When TaW3Si8 (Pmmm) is calculated with r2SCAN, the resistivity at 300 K is 22 μΩ cm.

We ran MS2 on Ti2NSb (P6_3/mmc) and found that its volume is 14 Å³ per atom.

When Sn8SSe3Te4 (R-3m) is calculated with rev-vdW-DF2, the volume is 30 Å³ per atom.

We ran r2SCAN on In7Pb2 (P-31m) and found that its calculated band gap is 0.0 eV.

We ran r2SCAN+SOC on HfMoC2 (R3m) and found that its calculated band gap is 0.0 eV.

When Ti2TaGe3 (Pmmm) is calculated with PBEsol, the volume is 16 Å³ per atom.

When In2P2S2Te3Se3 (P1) is calculated with PET-OMAD-S+D3(BJ) (machine-learned potential) (remark: doubtful: it relaxed to a cell whose proportions differ from the given one's by over 8%), the energy of formation is -0.1 eV per atom.

When Cd2Zn2SeTe3 (Cm) is calculated with r2SCAN, the lowest optical phonon at the zone centre (negative if imaginary) is 32.38 cm⁻¹.

When AuSnSb2 (Cmmm) (P = 0.5 GPa) is calculated with rev-vdW-DF2, the mean Fermi velocity is 9.050 10⁵ m/s.

We ran LDA on 4H-silver (P6_3/mmc) (-2.4% strain applied along the [11-20] axis) and found that its calculated band gap is 0.0 eV. Experimentally, unstrained Ag (phase not stated) has a band gap of 0 eV (a metal, no gap).

When silver arsenate (R3c) is calculated with BLYP, the calculated smallest direct gap is 0.358 eV. Experimentally, Ag3AsO4 (P-43n) has a band gap of 1.55 eV (powder, diffuse reflectance).

We ran SG4 on NbCo4Al (F-43m) (-0.75% strain applied along the [001] axis) and found that its volume is 12 Å³ per atom.